DD-r2SCANH run on nitrogen(IV) oxide (NO2) (P-1), at a pressure of 4.5 GPa finished: theoretical smallest direct gap = 5.984 eV
PET-OMat-S (machine-learned potential) run on Ta10Si6C (P-31m) finished: elastic constant C44 = 113.1 GPa, Poisson's ratio (Hill average) = 0.266, longitudinal speed of sound in a polycrystal = 5.361 km/s, transverse speed of sound in a polycrystal = 3.029 km/s, elastic Debye temperature = 403.9 K
rVV10 run on C12H12S4 (P21/c), at 4 GPa finished: theoretical smallest direct gap = 0.995 eV
SG4 run on intermetallic W5Ta (P4/mmm), +1% (001) biaxial strain finished: volume = 16.2 Å³ per atom
TASK run on cesium niobium oxide (Cs3NbO8) (I-42m), at the lattice parameters of Rb3NbO8 finished: theoretical smallest direct gap = 4.081 eV
r2SCAN run on TaNb (Pmm2) finished: density of states within about 0.4 eV of the Fermi level = 1.341 states/eV per atom, energy relative to the Fd-3m order = -2.552 meV/atom
G0W0+BSE run on barium copper aluminum fluoride (BaCuAlF6) (P312), at a pressure of 1.5 GPa finished: binding energy of the lowest direct exciton = 2.846 eV
HSE06 run on Al6Si5 (R-3c), +2% uniaxial strain along [0001] finished: mean transverse strain = -0.447 %
TASK run on BaAgAuSiTe3Se (P1) finished: hole mass (harmonic mean over directions) = 0.386 m_e
LDA run on intermetallic TiNiCu2 (P21/m) (remark: doubtful: it includes the strain energy of another functional's geometry) finished: formation energy = -0.15 eV per atom
PBEsol run on intermetallic Rh2Cd3 (P-3m1) finished: density of states within about 0.2 eV of the Fermi level = 0.393 states/eV per atom, shear modulus (Hill average) = 38.86 GPa, Young's modulus (Hill average) = 105.1 GPa, elastic constant C11 = 171.4 GPa, elastic constant C12 = 109.1 GPa, elastic constant C13 = 65.85 GPa
r2SCAN run on Al2Ga3P4As (R3m) finished: density = 3.689 g/cm³, mean distance to the nearest neighbour = 2.369 Å, lattice constant a = 3.889 Å, lattice constant c = 47.63 Å, mean distance from the Al site to its 4 nearest neighbours = 2.386 Å
PBEsol run on intermetallic Hf2CrRh (P4/mmm) finished: magnetic moment = 0.20 μB per atom
SevenNet-l3i5 (machine-learned potential) run on intermetallic BaCo2Ga5 (Immm) finished: volume = 18.7 Å³ per atom
HSE06 run on cesium lithium bismuth chloride (Cs2LiBiCl6) (Fm-3m), at the lattice parameters of Cs2LiInCl6 finished: Poisson's ratio (Hill average) = 0.297, longitudinal speed of sound in a polycrystal = 3.448 km/s, transverse speed of sound in a polycrystal = 1.853 km/s, elastic Debye temperature = 202.7 K
LDA run on intermetallic MoRhCo6 (P4/mmm) (remark: doubtful: it includes the strain energy of another functional's geometry) finished: formation energy = 0.02 eV per atom
r2SCAN run on scheelite-type zirconium(IV) silicate, at a pressure of 12 GPa finished: theoretical band gap = 4.92 eV; vs experiment: ZrSiO4 (I41/amd) at ambient pressure: band gap = 7.1 eV (estimate from synchrotron-excited luminescence spectra)
r2SCAN run on HgCd3S3Te (R3m) finished: lattice constant a = 4.280 Å, lattice constant c = 42.08 Å, density = 5.684 g/cm³, mean distance to the nearest neighbour = 2.585 Å
r2SCAN run on intermetallic CoPt2Zn (P4mm), at the lattice parameters of CoNi2Zn finished: density of states within about 0.2 eV of the Fermi level = 0.458 states/eV per atom, mean Fermi velocity = 6.112 10⁵ m/s, spin polarisation near the Fermi level = -33.91 %, largest spin moment on one atom = 1.611 μB
r2SCAN run on Zn3CdPb4As6Sb2 (P1) finished: formation energy = -0.07 eV per atom
optPBE-vdW run on intermetallic IrCo5Ag2 (Amm2) finished: density of states within about 0.2 eV of the Fermi level = 1.178 states/eV per atom, spin polarisation near the Fermi level = -66.85 %, largest spin moment on one atom = 1.791 μB
PBEsol run on CsRbHg4As2 (Pmm2) finished: shear modulus (Hill average) = 5.49 GPa, Young's modulus (Hill average) = 15.10 GPa, Poisson's ratio (Hill average) = 0.376, longitudinal speed of sound in a polycrystal = 1.904 km/s, transverse speed of sound in a polycrystal = 0.850 km/s, elastic Debye temperature = 89.95 K
WC run on CuBiO2 (P21/m) (remark: doubtful: it includes the strain energy of another functional's geometry) finished: formation energy = -0.90 eV per atom
HSE06 run on LiCaBN2 (I-4m2) finished: theoretical smallest direct gap = 3.875 eV, shear modulus (Hill average) = 13.97 GPa, Young's modulus (Hill average) = 39.11 GPa, elastic constant C11 = 78.44 GPa, elastic constant C12 = 62.81 GPa, elastic constant C13 = 49.89 GPa